rhombohedral MgTiN₂ [#166], ε_biax = +2% in the (0001) plane; PET-OMAD-S (machine-learned potential); strain energy per atom 12.21 meV atom⁻¹; average in-plane stress (tensile positive) 9.781 GPa
tetragonal Li₂TlGaTe₄ [#82]; r2SCAN+D3(BJ) (remark: without LO-TO splitting); maximum zone-center phonon frequency (no LO-TO splitting) 350 cm⁻¹
orthorhombic Sc₃Zr₂TiCo₆ [#65]; PET-OMat-S (machine-learned potential); mean atomic volume 15.4 Å³ per atom
Na3LiH4Se4 [P1]; PBEsol (remark: without LO-TO splitting); maximum zone-center phonon frequency (no LO-TO splitting) 2278 cm⁻¹
Ti2NiAu [P4mm]; PBEsol; bulk modulus K 162 GPa
orthorhombic TiCr₃ [#71]; HSE06 (remark: without LO-TO splitting); maximum zone-center phonon frequency (no LO-TO splitting) 365 cm⁻¹
WZrGe2 [P-6m2]; vdW-DF3-opt2; average Fermi velocity 3.840 10⁵ m/s
cubic Ti₆SiAs [#200]; BLYP; mean atomic volume 16.3 Å³ per atom
monoclinic In₂SnBi₂ [#12]; rev-vdW-DF2; frequency of the lowest Γ-point optical mode (negative values denote imaginary frequencies) 18.47 cm⁻¹
hexagonal MoAlB₄ [#191]; LDA (remark: without LO-TO splitting); maximum zone-center phonon frequency (no LO-TO splitting) 912 cm⁻¹
monoclinic BaBiO₃ [#12]; r2SCAN (remark: without LO-TO splitting); maximum zone-center phonon frequency (no LO-TO splitting) 515 cm⁻¹ [experiment: highest zone-centre phonon = 570 cm⁻¹ (monoclinic distorted perovskite, Raman scattering)]
B3 AlSb, ε_biax = -1.5% in the (110) plane; PBEsol (remark: without LO-TO splitting); maximum zone-center phonon frequency (no LO-TO splitting) 321 cm⁻¹ [experiment: unstrained AlSb (F-43m): highest zone-centre phonon = 319 cm⁻¹ (infrared reststrahlen reflectivity)]